First-principles data

Task: estimate the HSE06 result for Sn3Sr2O8 [No. 12].
Answer: electronic dielectric constant 3.28, refraction index 1.81, optical anisotropy Δn 0.118, reflectivity below the band gap 0.083 and electronic contribution to the polarizability 20.0 Å³ per formula unit

Q: What does r²SCAN and HSE06 give for IrSm2LiO6 [No. 14]?
A: The electronic dielectric constant is 5.19, the ionic dielectric constant is 13.5, the refraction index is 2.28, the optical anisotropy Δn is 0.153, the reflectivity below the band gap is 0.152 and the electronic contribution to the polarizability is 16.3 Å³ per formula unit.

Task: estimate the HSE06 result for Ba3CrZr2O9 [C2/m].
Answer: electronic dielectric constant 4.87, refraction index 2.21, optical anisotropy Δn 0.084, reflectivity below the band gap 0.141 and electronic contribution to the polarizability 27.9 Å³ per formula unit

Q: What does r²SCAN give for SnCa2O4 [No. 64] (remark: has imaginary modes)?
A: The electronic dielectric constant is 3.61, the refraction index is 1.90, the optical anisotropy Δn is 0.039, the reflectivity below the band gap is 0.096, the electronic contribution to the polarizability is 10.5 Å³ per formula unit and the highest polar LO phonon frequency is 745 cm-1.

Q: What does r²SCAN give for Ca2Sn [Pnma]?
A: The electronic dielectric constant is 14.2, the ionic dielectric constant is 10.1, the refraction index is 3.77, the optical anisotropy Δn is 0.237, the reflectivity below the band gap is 0.337 and the electronic contribution to the polarizability is 18.6 Å³ per formula unit.

Task: estimate the r²SCAN result for SnGa4O7 [No. 31].
Answer: electronic dielectric constant 3.54, ionic dielectric constant 4.95, refraction index 1.88, optical anisotropy Δn 0.051, reflectivity below the band gap 0.094 and electronic contribution to the polarizability 19.1 Å³ per formula unit

Task: estimate the r²SCAN result for La3BeInS7 [P63].
Answer: electronic dielectric constant 6.48, ionic dielectric constant 11.8, refraction index 2.55, optical anisotropy Δn 0.008, reflectivity below the band gap 0.190 and electronic contribution to the polarizability 43.2 Å³ per formula unit

Q: What does r²SCAN give for Sr4CN4 [No. 62]?
A: The electronic dielectric constant is 4.84, the ionic dielectric constant is 13.8, the refraction index is 2.20, the optical anisotropy Δn is 0.093, the reflectivity below the band gap is 0.140 and the electronic contribution to the polarizability is 22.6 Å³ per formula unit.

Task: estimate the r²SCAN and r²SCAN+rVV10 result for TeSe3O [No. 1].
Answer: electronic dielectric constant 8.71, ionic dielectric constant 10.9, refraction index 2.95, optical anisotropy Δn 0.639, reflectivity below the band gap 0.244 and electronic contribution to the polarizability 22.0 Å³ per formula unit

Q: What does HSE06 give for BiMo2O10 [No. 11]?
A: The electronic dielectric constant is 4.05, the refraction index is 2.01, the optical anisotropy Δn is 0.269, the reflectivity below the band gap is 0.113 and the electronic contribution to the polarizability is 22.0 Å³ per formula unit.

Measurements on TeO2 (P41212) find an electronic permittivity of 5.38 (alpha, tetragonal paratellurite, single crystal, along c, 300 K, FT-IR reflectance), a refractive index of 2.35 and a size of the birefringence of 0.16 (paratellurite, single crystal, at 589 nm).
Task: estimate the r²SCAN result for alpha-TeO2 [No. 92].
Answer: electronic dielectric constant 5.01, ionic dielectric constant 16.1, refraction index 2.24, optical anisotropy Δn 0.141, reflectivity below the band gap 0.146 and electronic contribution to the polarizability 6.17 Å³ per formula unit

As measured, CaSiO3 (wollastonite, P-1) has a refractive index of 1.63 (at 589 nm) and a size of the birefringence of 0.014 (single crystal, at 589 nm).
Task: estimate the HSE06 result for CaSiO3 [Imma].
Answer: electronic dielectric constant 3.45, refraction index 1.86, optical anisotropy Δn 0.005, reflectivity below the band gap 0.090 and electronic contribution to the polarizability 4.89 Å³ per formula unit